First-principles data

A sheet of gamma-GaSe [R3m] (1 layer) was studied in PBE+D3(BJ), where its cleavage energy E_cl equals 0.30 J/m².
Within PET-OMat-S (machine-learned potential), C2NNbTaV [Pm, no. 6] is found to have a volume of 11.2 A^3/atom.
ordered NiGe0.5Si0.5 [P21/m, no. 11] was studied in optB88-vdW, where its volume equals 13.2 A^3/atom.
rock-salt NaCl(110) surface (7.9 Å thin film) was studied in HSE06@PBE, where its CBM depth below vacuum equals 1.70 eV. Experimentally, NaCl (rock salt, Fm-3m) has an electron affinity of 0.5 eV (single crystal, from lowering of Na work function at Na colloids in NaCl, photoconductivity versus photoemission threshold).
BiK4O5Sb [Amm2, no. 38] was studied in MACE-MPA-0 (machine-learned potential), where its volume equals 23.2 A^3/atom.
Within rev-vdW-DF2, zinc-blende ZnSe(110) surface [F-43m, no. 216] (17.9 Å thin film) is found to have a CBM depth below vacuum of 4.26 eV. When it is measured, the electron affinity is 4.12 eV ((110) face, photoemission ionisation energy minus band gap).
L12 TiZn3(111) surface [Pm-3m, no. 221] (8.9 Å thin film) was studied in RPBE, where its density of states within about 0.2 eV of the Fermi energy equals 0.835 states/eV per atom.
Within hybrid DFT (HSE06), the (110) surface of OsRuAs4 [P2/m] (5.3 Å film) is found to have a theoretical band gap of 0.59 eV.